First-principles data

compound; space group; case; theory; remark; result; measured
GaScYN3; P3m1; C atom occupying a N lattice site (next to 3 Ga and 3 Sc), substitution level 1/12; DFT-LDA; doubtful: the moment doesn't fit the electron count, so bands are partly filled on this k-mesh; "total magnetization of the cell 0.708 μB; maximum atom-resolved spin moment 0.271 μB"; -
1T-tin diselenide; P-3m1; -; r2SCAN+D3(BJ); -; conduction-band effective mass 0.33 mₑ; electron mass 2.9 m_e (trigonal, density-of-states)
MoW2Si6; C222; vanadium atom occupying a W lattice site, substitution level 1/8; WC; doubtful: it includes the strain energy of another functional's geometry; energy of substitution -0.9 eV; -
sphalerite-type cadmium selenide; -; -; DFT (PBE); -; "arithmetic mean of the Voigt and Reuss shear moduli 14.93 GPa; modulus of elasticity (Hill average) 40.35 GPa; C11 56.77 GPa; C12 39.42 GPa; C44 21.47 GPa"; "CdSe (F-43m): Young's modulus 53 GPa (film, on GaSb (211)B substrate, nanoindentation); CdSe (P63mc): shear modulus 15.29 GPa (polycrystal, 295 K, from pulse-echo speeds of sound)"
Pt2Y2SiTe; R3m; -; DFT (PBEsol); -; "unit-cell parameter a 4.529 Å; c 22.50 Å"; -
potassium iodide (KI); Fm-3m; (001) slab, 17.5 Å thin film; DFT (PBEsol); -; E_surf 0.1 J m⁻²; surface energy 0.139 J/m² ((001) face, extrapolated to 0 K, cleavage or contact angle)
Rb2S3; Cmc21; (100) surface, 7.4 Å film; DFT (PBEsol); -; E_surf 0.2 J m⁻²; -
CoPd; Pmmn; (100) surface, 4.0 Å film; optB88-vdW; doubtful: it includes the strain energy of another functional's geometry; E_surf 2.1 J m⁻²; -